- tin hypothiodiphosphate (Pc, monoclinic): PBE0 (remark: it relaxed far from the starting structure) cell parameter a 6.599 angstrom, b-axis lattice constant 7.694 angstrom, cell length c 12.071 angstrom, crystallographic angle β 124.16 deg; vs lab value: a = 6.529, b = 7.485, c = 11.317 Å (on the paper's own axes)
- zinc-blende cuprous fluoride: DFT-PBEsol cell parameter a 4.765 angstrom
- β-caesium sulphate: BLYP cell parameter a 8.592 angstrom, b-axis lattice constant 6.456 angstrom, cell length c 11.435 angstrom; vs lab value: a = 8.239, b = 6.256, c = 10.937 Å (diffraction, on the paper's own axes)
- Fe2P (P-62m): optB88-vdW cell parameter a 5.805 angstrom, cell length c 3.439 angstrom; vs lab value: a = 5.864, c = 3.46 Å (C22 type, X-ray diffraction)
- Tm2ZnS4 (Pnma): DFT-r2SCAN cell parameter a 13.309 angstrom, b-axis lattice constant 7.743 angstrom, cell length c 6.256 angstrom; vs lab value: a = 13.308, b = 7.769, c = 6.285 Å (diffraction, on the paper's own axes)
- Na2MnGe2Se6 (I4/mcm, tetragonal): DFT-PBE cell parameter a 7.963 angstrom, cell length c 19.168 angstrom; vs lab value: a = 7.772, c = 19.077 Å (153 K, diffraction)
- Sn4As3 (R-3m, rhombohedral): MS2 cell parameter a 4.105 angstrom, cell length c 36.220 angstrom; vs lab value: a = 4.087, c = 36.045 Å (X-ray diffraction)
- CaC2-type strontium dicarbide: SCAN cell parameter a 4.069 angstrom, cell length c 6.784 angstrom; vs lab value: a = 4.11 Å
- Ba5(BO3)3F (Pnma): BEEF-vdW cell parameter a 7.736 angstrom, b-axis lattice constant 15.119 angstrom, cell length c 10.410 angstrom; vs lab value: a = 7.608, b = 14.83, c = 10.287 Å (orthorhombic, Sr5(BO3)3F type, Pnma setting, X-ray diffraction, on the paper's own axes)
- rutile titania: PBE0 cell parameter a 4.579 angstrom, cell length c 2.944 angstrom; vs lab value: a = 4.593 Å (rutile)
- CdI2-type VCl2 (P-3m1): BEEF-vdW cell parameter a 3.625 angstrom, cell length c 6.115 angstrom; vs lab value: a = 3.6, c = 5.83 Å (CdI2 type, X-ray powder diffraction)
- LuPd3 (Pm-3m, cubic): rVV10 cell parameter a 4.117 angstrom; vs lab value: a = 4.036 Å (diffraction)